Crystal & Symmetry & System & Method & Result & expt. \\
\hline
KLaW2O8 & I-4 & - & r²SCAN & calculated band gap 4.57 eV & - \\
AgCuO2 & C2/m & - & r²SCAN & net spin moment 0.00 Bohr magnetons per atom & - \\
BaSi6ON8 & Pnnm, orthorhombic & - & r²SCAN & calculated band gap 4.04 eV & - \\
TaLu2RbO6 & P21, monoclinic & - & PBEsol & formation energy from the elements -3.10 eV atom⁻¹ & - \\
BeNi3 & P4/mmm, tetragonal & no spin & r²SCAN & formation energy from the elements -0.17 eV atom⁻¹ & - \\
NaGeVO4 & Pnma, orthorhombic & - & r2SCAN+U & formation energy from the elements -2.15 eV atom⁻¹ & - \\
CaBi2S4 & R-3m & - & r2SCAN+rVV10 & layer exfoliation energy 16.6 meV/Å² & - \\
α-Ta5Si3 & - & - & r²SCAN & density 13.00 g cm⁻³; formation energy with respect to competing phases -61 meV atom⁻¹; cohesive energy per atom 7.39 eV atom⁻¹; density of states at the Fermi level 0.33 per eV per atom & density = 13.06 g/cm³ (given as specific gravity) \\
IrGe3 & Im-3, cubic & - & r²SCAN & net spin moment 0.00 Bohr magnetons per atom & - \\
Cs2CP2 & C2/m, monoclinic & - & r²SCAN & net spin moment 0.00 Bohr magnetons per atom & - \\
tetragonal CrSrO3 & - & - & r2SCAN+U & cell volume per atom 11.1 Å3/atom & - \\
zavaritskite (BiOF) & P4/nmm, tetragonal & - & r²SCAN & density 9.30 g cm⁻³; formation energy with respect to competing phases -24 meV atom⁻¹; cohesive energy per atom 3.92 eV atom⁻¹ & density = 9.21 g/cm³ (zavaritskite, from X-ray cell) \\
Zn2NF & I41/amd & - & r²SCAN & net spin moment 0.00 Bohr magnetons per atom & - \\
SnCaN2 & R-3m, rhombohedral & - & r2SCANh & calculated band gap 2.89 eV & band gap = 2.3 eV (UV-vis diffuse reflectance) \\
CoSb2O6 & P42/mnm & - & a test of r2SCAN+U's magnetic order (no splitting calculated) & average altermagnetic spin splitting (HSE06) 0.000 eV & - \\
SnCuPd & P-62m, hexagonal & - & r²SCAN & cell volume per atom 17.0 Å3/atom & - \\
Cu3Sr2O5 & Immm, orthorhombic & - & r²SCAN & current spin polarization P (maximized over direction) 0.0 %; largest altermagnetic splitting between spin-up and spin-down bands 0.00 eV; avg. altermagnetic splitting ΔE_avg 0.000 eV & - \\
CaC2 & I4/mmm, tetragonal & - & DD-RSH-CAM & calculated difference between the lowest direct and fundamental band gaps (E_dir − E_g) in DD-RSH-CAM 1.13 eV & - \\
GaV3Ti2 & P63/mmc, hexagonal & - & r²SCAN & formation energy from the elements -0.16 eV atom⁻¹ & - \\
Fe3O4 & Pmma, orthorhombic & - & PBE+U & density 4.83 g cm⁻³ & Fe3O4 (magnetite, Fd-3m): density = 5.2 g/cm³ (synthetic) \\
Ni2Ag3Cl10 & C2/m, monoclinic & - & r2SCAN+U+rVV10 & cell volume per atom 22.1 Å3/atom & - \\
B20 NiSi & - & - & PBE & cell volume per atom 11.5 Å3/atom & NiSi (Pnma): volume = 12.09 Å³/atom (diffraction) \\
CaBeC2O6 & I-42d, tetragonal & - & r²SCAN & density 2.77 g cm⁻³; formation energy with respect to competing phases 13 meV atom⁻¹; cohesive energy per atom 6.05 eV atom⁻¹ & - \\
PdCo4Sc & P-6m2, hexagonal & - & r²SCAN & formation energy from the elements -0.10 eV atom⁻¹ & - \\
VNaN2 & I-42d, tetragonal & - & the RPA on formation and cohesion (on r2SCAN's orbitals) & ΔE_f^RPA -0.65 eV atom⁻¹ & - \\
AcLiTeF2 & R3m, rhombohedral & - & HSE06 & calculated band gap 4.16 eV & - \\
Fe2NdSiC & Cmcm, orthorhombic & no spin & PBE & B_0 163 GPa & - \\
VNbF6 & Fm-3m, cubic & - & PBE & formation energy from the elements -2.82 eV atom⁻¹ & - \\
MnCaPH & P4/nmm, tetragonal & - & r2SCAN+rVV10 & formation energy from the elements -0.92 eV atom⁻¹ & - \\
NiK4O4 & I-4, tetragonal & - & r²SCAN & largest local moment 1.98 μB; μ_0M_s 0.00 T; energy of the lowest non-ferromagnetic order relative to the ferromagnetic state -19 meV per magnetic atom & - \\
Mn4Si & I4/m, tetragonal & - & r²SCAN & formation energy from the elements -0.18 eV atom⁻¹ & - \\
K2B2S3O13 & P1, triclinic & - & r²SCAN & net spin moment 0.00 Bohr magnetons per atom & - \\